[r²SCAN+rVV10] Bi3InBa3 (P6_3/m, hexagonal): volume = 47 A^3/atom
[r²SCAN+rVV10] Ba8As5Te (I-4, tetragonal): volume = 36 A^3/atom
[r2SCAN meta-GGA] PtRh6Cr (P4/mmm, tetragonal): volume = 14 A^3/atom
[r2SCAN meta-GGA] Au5Pt3Ba16 (Cm, monoclinic): volume = 48 A^3/atom
[r2SCAN meta-GGA] Co2MnW (Fm-3m, cubic): volume = 13 A^3/atom
[r2SCAN meta-GGA] Sc4GaAlO (Cmcm): volume = 19 A^3/atom
[r²SCAN+rVV10] AlHg2CsSe4 (I222, orthorhombic): volume = 31 A^3/atom
[r2SCAN meta-GGA] CrLiKO4 (Pna2_1, orthorhombic): volume = 15 A^3/atom [experimental value: volume = 15.01 Å³/atom (diffraction)]
[r2SCAN meta-GGA] AuPtPd6 (C2/m, monoclinic): volume = 15 A^3/atom
[r²SCAN+rVV10] Ca6Sb3P (P2_1/c, monoclinic): volume = 33 A^3/atom
[r2SCAN meta-GGA] Ni12Fe3Cr (P4/mmm, tetragonal): volume = 11 A^3/atom
[r²SCAN+rVV10] TaC2H6SeCl5 (Cmc2_1, orthorhombic): volume = 17 A^3/atom
[r2SCAN meta-GGA] Ga2Cu2Mn4N (P4/mmm, tetragonal): volume = 13 A^3/atom
[r2SCAN meta-GGA] HfCe2GeN5 (Cmc2_1, orthorhombic): volume = 13 A^3/atom
[r²SCAN+rVV10] Nb4H3S8 (P-6m2, hexagonal): volume = 16 A^3/atom
[r²SCAN+U+rVV10] Co2Fr3Cl8 (R-3m, rhombohedral): volume = 33 A^3/atom